Simulation summary

Within r2SCAN meta-GGA, LaRu3C [Pm-3m] is found to have an energy of formation of -0.04 eV/atom.

Within r2SCAN meta-GGA, V₂IrInO₈ [C2/m, #12] is found to have an energy of formation of -2.03 eV/atom.

Nb₂KSe₄ [Pmm2, #25] was studied in r2SCAN meta-GGA, where its energy of formation equals -1.21 eV/atom.

Within r2SCAN+rVV10, α-potassium tetrabromozincate is found to have an energy of formation of -1.60 eV/atom.

Within r2SCAN+rVV10, Sn₄Ir₄Ra₃ [I4̄3m, #217] is found to have an energy of formation of -0.42 eV/atom.

PbSrF₄ [P4/nmm, #129] was studied in r2SCAN+rVV10, where its energy of formation equals -3.43 eV/atom.

ZrTeO₄ [P2₁/c, #14] was studied in r2SCAN+rVV10, where its energy of formation equals -2.43 eV/atom.

Within r2SCAN meta-GGA, pseudowollastonite (calcium metasilicate) [C2/c, #15] is found to have an energy of formation of -3.26 eV/atom. In experiments on CaSiO3 (β-wollastonite, P-1), the formation enthalpy is -390.9 kcal/mol, or -3.39 eV/atom.

calcium monosilicide [Pnma, #62] was studied in r2SCAN meta-GGA, where its energy of formation equals -0.60 eV/atom. Experimentally, CaSi (Cmcm) has a formation enthalpy of -99.2 kJ/mol (give or take 0.023, at 298 K, from vapour pressures by Knudsen effusion).

Ti₂HfB₂C₂ [R3m, #160] was studied in DFT (PBEsol), where its energy of formation equals -0.97 eV/atom.

Within r2SCAN+rVV10, Ba2Bi2O5 [P21/c] is found to have an energy of formation of -2.16 eV/atom.

Mg₄NaRb₃H₁₂ [Im3̄m, #229] was studied in r2SCAN meta-GGA, where its energy of formation equals -0.31 eV/atom.